Simulation summary

Cr4N in Cmmm, at 7.5 GPa / AM05 / average volume per atom 9.9 Å³/atom
wurtzite ZnTe / BLYP / average volume per atom 32.6 Å³/atom; vs expt.: volume 27.59 Å³/atom (diffraction)
tI16-B<sub>2</sub>CO, 2.5 GPa / LDA / average volume per atom 6.2 Å³/atom
orthorhombic In<sub>2</sub>Te in Cmcm, (100) biaxial strain, ε = +2% / vdW-DF-cx / average volume per atom 31.5 Å³/atom
Na2BaSrAs2 in P-4m2 / PET-OMat-S+D3(BJ) (machine-learned potential) / average volume per atom 32.1 Å³/atom
rhombohedral NaCeS<sub>2</sub> in R-3m / PET-OMat-S (machine-learned potential) / average volume per atom 25.0 Å³/atom
cubic MgScPdIn in F-43m / PBEsol / average volume per atom 18.7 Å³/atom
tetragonal LuOsSi<sub>3</sub> in I4mm / r2SCAN / average volume per atom 16.8 Å³/atom